Simulation summary

SrPtAs (P6_3/mmc), neutral platinum vacancy defect, 24-atom cell, from the pure elements by r2SCAN meta-GGA => E_form 1.18 eV
LiAg3I4 (P-43m), cadmium dopant on a lithium site, 1 in 4 by HSE03 => calculated max. energy gap near E_F 1.981 eV, calculated energy gap between occupied and unoccupied states 0.000 eV, largest single-site spin moment (m_max) 0.215 Bohr magnetons
CdHgTe2 (R3m), (11-20) facet, 9.2 Å film by DFT (PBEsol) => EA 4.14 eV
Pd2Zn (Pnma) by DFT (PBE) => lattice parameter a 5.404 angstrom, b 4.194 angstrom, c-axis lattice parameter 7.846 angstrom; vs experiment: a = 5.35, b = 4.14, c = 7.65 Å (on the paper's own axes)
Au2Ni3Sn2 (C2/m), (0 0 1) facet, 15.1 Å film by MACE-MPA-0 (machine-learned potential) => surface energy σ 0.96 J m-2
zinc-blende GaAs (F-43m), Sn substituting for As, 1 in 16 by DFT (PBE) => lattice parameter a 5.798 angstrom, mean dopant-site bond length (CN = 4) 2.600 angstrom, lattice volume change on a per-atom basis 1.562 %
HfTiS4 (P2/m), 2D slab, 2 layers by PBE+D3(BJ) (remark: doubtful) => effective mass of electrons 0.46 m_e
Sn2Ge3Si3 (P3m1), neutral silicon vacancy defect (site 1 of 3), 32-atom cell by DFT (PBEsol) => calculated energy gap between occupied and unoccupied states 0.000 eV